DFT results

crystal & symmetry & case & functional & remark & result & measured \\
\hline
IrRhCu6 & P-6m2 & - & GGA-PBEsol & - & density of states within about 0.2 eV of the Fermi energy 0.902 states/eV per atom & - \\
tetragonal intermetallic CsRb & P4/mmm & under biaxial strain of -3.6% in the (001) plane & optB86b-vdW & - & density of states within about 0.2 eV of the Fermi energy 0.986 states/eV per atom; average band velocity magnitude at EF 4.570 10⁵ m/s; average of the two in-plane principal stresses (tension taken as positive) 0.043 GPa & - \\
rhombohedral BiRuO3 (bismuth ruthenium oxide) & R3c & - & GGA-PBEsol & - & density of states within about 0.2 eV of the Fermi energy 0.618 states/eV per atom & - \\
rhombohedral Y4GaSb (yttrium gallium antimonide) & R-3m & - & PET-MAD-S 1.6 (machine-learned potential) & - & V/N 30 Å^3/atom & - \\
8H-ZnS & - & under biaxial strain of +2.4% in the (0001) plane & GGA-PBEsol & - & me* 0.16 m_0 & unstrained ZnS (hexagonal (C6v)): electron mass = 0.28 m_e (single crystal) \\
HfTi3Si2Ge2 & Pmmm & - & LDA & - & density of states within about 0.2 eV of the Fermi energy 0.583 states/eV per atom & - \\
GeSi2O6 & C222 & -1.2% biaxial strain in the (001) plane & HSE06@PBE & - & calculated minimum vertical band gap 6.579 eV & - \\
tetragonal intermetallic Ir5Sn7 & I4mm & +3% uniaxial deformation along [001] & PW91 & doubtful & density of states within about 0.4 eV of the Fermi energy 0.376 states/eV per atom & - \\
CrCl3 & - & sheet, on the lattice of CrBr3 & RPBE & - & electron affinity 5.5 eV & - \\
thortveitite-type In2Ge2O7 & C2/m & - & GGA-PBE & - & crystallographic density Dx 5.448 g/cm3; average nearest-neighbor distance ⟨dNN⟩ 1.838 Å; length of lattice vector a 6.764 Å; unit-cell parameter b 8.973 Å; length of lattice vector c 5.009 Å; conventional unit-cell parameter β 102.5 deg & a = 6.647, b = 8.773, c = 4.918 Å (300 K, X-ray diffraction, on the paper's own axes) \\
tetragonal Sr2RuSnO6 (strontium ruthenium tin oxide) & P4/mmm & at 2 GPa & SCAN & not the ground state & calculated Eg 0.0 eV & - \\
cubic NaF (sodium fluoride) & F-43m & - & r2SCAN+rVV10 & - & calculated minimum vertical band gap 6.236 eV & NaF (NaCl structure, Fm-3m): band gap = 11.6 eV \\
monoclinic GaIn2As2Sb & Cm & - & r²SCAN & - & V/N 29 Å^3/atom & - \\
zinc-blende InAs & F-43m & uniaxially strained by +1.5% along [111], zero transverse strain & GFN1-xTB (tight binding) & - & lowest Γ-point phonon frequency excluding acoustic modes (imaginary reported as negative) 221.1 cm-1 & - \\
orthorhombic CdZnSeTe & Pmm2 & +2% uniaxial deformation along [010] & GGA-PBEsol & - & length of lattice vector a 4.269 Å; unit-cell parameter b 4.371 Å; length of lattice vector c 18.02 Å; crystallographic density Dx 5.695 g/cm3; average nearest-neighbor distance ⟨dNN⟩ 2.590 Å; minimum first-shell distance around Se 2.496 Å & - \\
Bi4S3Te3 & - & 2D sheet, uniaxial strain εyy = +3%, y in-plane and ⊥ shortest lattice vector & GGA-PBE & - & me* 0.12 m_0 & - \\
monoclinic AlB5N4P2 & Cm & - & PBE+D3 & doubtful & me* 3.50 m_0 & - \\
MgSnSiO5 & Amm2 & +0.8% uniaxial strain along [001] & GGA-PBE & doubtful & hole effective mass mh* harmonically averaged over directions 2.815 m_0 & - \\
trigonal K3IBr2 & P-3m1 & - & GGA-PBE & - & hole effective mass mh* harmonically averaged over directions 1.536 m_0; Hill-averaged shear modulus GH 6.82 GPa; Hill-averaged Young's modulus 17.28 GPa; elastic stiffness coefficient c11 20.87 GPa; elastic stiffness coefficient c12 7.02 GPa & - \\
trigonal SnW3S4Te4 & P3m1 & - & PBE+D3(BJ) & - & V/N 22 Å^3/atom & - \\
hexagonal intermetallic PdCu3InBi & P-6m2 & at 8 GPa & GGA-PBE & doubtful & density of states within about 0.2 eV of the Fermi energy 0.314 states/eV per atom & - \\
monoclinic LaNbS4 (lanthanum niobium sulfide) & Cm & at 0.5 GPa & LDA & - & calculated Eg 0.0 eV & - \\
orthorhombic RbO (rubidium oxide) & Immm & - & SevenNet-l3i5 (machine-learned potential) & - & lowest Γ-point phonon frequency excluding acoustic modes (imaginary reported as negative) 81.26 cm-1 & - \\
rhombohedral WVS4 (tungsten vanadium sulfide) & R3m & at the lattice parameters of WMoS4 & PBE+D3(BJ) & - & average nearest-neighbor distance ⟨dNN⟩ 2.377 Å; average nearest-neighbor distance at the 6-coordinate V site 2.347 Å & - \\